MnH10C8O12 (P-1): calculated and measured properties

Volume. Measurements give 9.78 Å³/atom (298 K, diffraction). Calculations give 9.2 Å³/atom with r2SCAN+U+rVV10.